Simulation summary

* monoclinic Li₂O₃Pd [C2/m, #12]: HSE theoretical min. direct gap 3.39 eV; vs expt.: band gap 2.29 eV (UV-vis diffuse reflectance)
* Ruddlesden-Popper Ba₂O₄Sn: r²SCAN atomic volume 16.4 Å^3/atom; vs expt.: volume 16.17 Å³/atom (diffraction)
* rhombohedral Al₂Li₃ [R3̄m, #166]: optB86b-vdW net magnetic moment μ 0.00 μB/atom
* orthorhombic N₃PZn₂ [Cmc2₁, #36], temperature: 300, mass of: P, mass: 50.9: Boltzmann equation in r²SCAN, with P's mass set to 50.9 wave-like tunneling fraction of the lattice thermal conductivity at 300 K from the Boltzmann transport equation in r2SCAN with the mass of one element altered 0.63 %, 4-phonon to total scattering rate ratio τ_4ph⁻¹/τ_tot⁻¹ for heat-carrying modes with one element's mass rescaled (phonon BTE, r2SCAN, 300 K) 4.7 %, mean free path above which phonons carry half of the heat at 300 K (Boltzmann transport equation, r²SCAN, altered mass for one element) 296.1 nm, BTE-calculated LTC along the a axis at 300 K using r2SCAN with one element assigned a different mass 29.76 W/m-K, b-axis lattice thermal conductivity at 300 K (BTE, r2SCAN) with the atomic mass of one element changed 27.63 W/m-K, phonon thermal conductivity in the c direction at 300 K from the BTE with r2SCAN force constants and one element assigned a different mass 33.05 W/m-K
* orthorhombic ordered LiMg₀.₂₅Hg₀.₇₅ [Immm, #71]: Eliashberg theory (on r²SCAN's linear response, with PBEsol's spin-orbit correction) λ_ep⟨(ħω)²⟩ in r²SCAN, including any correction for spin–orbit coupling 152 meV², ω_log (r2SCAN, with any SOC correction) 8.0 meV
* Heusler Co₂GaNb: r²SCAN compression modulus 206 GPa
* LaYZnAl3 [R3m]: r²SCAN theoretical band-gap energy 0.00 eV
* tetragonal Ni₃Pt₄Ta [I4/mmm, #139]: r²SCAN shear modulus G 103 GPa, Young's modulus E 270 GPa